Computed values

[hybrid DFT (HSE06)] Sb7Y in Cm, #8, middle pair (remark: doubtful: it includes the strain energy of another functional's geometry): binding energy E_b of the defect pair (negative for attraction) = -0.442 eV
[DFT-PBEsol] C2CoLa in Amm2, #38, Ru dopant on a Co site, 1 in 8: density of states within about 0.4 eV of the Fermi energy = 0.475 states/eV per atom
[PET-OMat-S (machine-learned potential)] KNa2P in Pmmn, #59: average volume per atom = 28.8 Å³ per atom
[DFT (r2SCAN)] Nb2Ni in P4/nmm, #129: a-axis length = 3.219 Å, unit cell dimension c = 8.997 Å, mass per unit volume = 8.711 g/cm3, mean distance to the closest neighbouring atom = 2.666 Å, average distance d_avg from Ni to the 14 nearest atoms = 2.821 Å
[AK13] chalcopyrite magnesium silicon phosphide in I-42d, #122, Ir dopant on a Mg site, 1 in 10 (remark: doubtful): computed widest DOS gap near the Fermi level E_F = 0.669 eV [expt.: undoped MgSiP2 (chalcopyrite, I-42d): band gap = 2.34 eV (UV-vis-NIR transmittance)]
[mBEEF] CoIn3Mg in Pm-3m, #221 (remark: doubtful: the cell and its end members may not have kept one structure): alloy formation enthalpy from the Pm-3m parent compounds CoIn4 and CoMg4 = -50.51 meV atom⁻¹
[r2SCAN+D3(BJ)] SeTe3W2 in Pm, #6: density of states within about 0.2 eV of the Fermi energy = 0.172 states/eV per atom
[N12] I2O2Sr2Zn in C2/m, #12: computed widest DOS gap near the Fermi level E_F = 3.033 eV, computed gap between the highest occupied and lowest unoccupied levels = 3.033 eV
[DFT-PBEsol] H3MgNi2 in Cmce, #64: Debye temperature Θ_D from the average sound velocity = 577.7 K
[MACE-MPA-0 (machine-learned potential)] Nb3S4 in P63/m, #176, La dopant on a Nb site, 1 in 12: substitution energy E_sub = -0.10 eV
[r2SCAN+rVV10] SnZnSSe, Br substituting for Se in a sheet, 25% Br (remark: doubtful): ionisation energy = 5.18 eV
[DFT (r2SCAN)] In2N4ScY in P21/m, #11, (010) facet, 6.6 Å film: electron affinity χ = 3.69 eV
[DFT-PBEsol] CaS5Sn2 in P-1, #2: computed VBM–CBM gap = 0.82 eV
[hybrid DFT (HSE06)] CsHgBrI2 in P21/m: computed VBM–CBM gap = 3.25 eV
[vdW-DF3-opt2] CaP4 in P21/c, #14, (010) facet, 12.9 Å film: electron affinity χ = 3.88 eV
[r2SCAN+rVV10] As2Fe5Sb2 in Imm2, #44: density of states within about 0.4 eV of the Fermi energy = 0.578 states/eV per atom, spin polarization near the Fermi level = -29.98 %, highest spin moment of any atom = 2.886 μB
[CHGNet 0.3.0 (machine-learned potential)] BeZn2Se2Te in P3m1, (11-20) surface, 6.0 Å film: γ_surf = 0.27 J m-2
[hybrid DFT (HSE06)] SnTiZr in I4/mmm, #139: magnetic moment = 0.41 μB per atom
[HSE12s] rhombohedral perovskite lanthanum aluminate: computed widest DOS gap near the Fermi level E_F = 5.552 eV, computed gap between the highest occupied and lowest unoccupied levels = 5.552 eV [expt.: band gap = 5.6 eV (perovskite)]
[SevenNet-l3i5 (machine-learned potential)] C3HfZr2 in I4/mmm, #139, (001) facet, 13.9 Å film: γ_surf = 1.87 J m-2
[hybrid DFT (HSE06)] anatase (titanium dioxide), K dopant on a Ti site, 1 in 10: computed gap between the highest occupied and lowest unoccupied levels = 0.259 eV, net spin magnetisation per cell = 3 μB, highest spin moment of any atom = 0.706 μB
[DFT-PBEsol] AlLuO6Y2 in R-3, #148, neutral Y vacancy, 30-atom cell (remark: doubtful: the moment doesn't fit the electron count, so bands are partly filled on this k-mesh): computed widest DOS gap near the Fermi level E_F = 4.245 eV, computed gap between the highest occupied and lowest unoccupied levels = 0.000 eV
[DFT (LDA)] C2GeSnTi4 in P-6m2, #187, In dopant on a Sn site, 1 in 4: density of states within about 0.4 eV of the Fermi energy = 0.432 states/eV per atom
[hybrid DFT (HSE06)] Y3Ni8Ga in Cm: density of states within about 0.4 eV of the Fermi energy = 0.520 states/eV per atom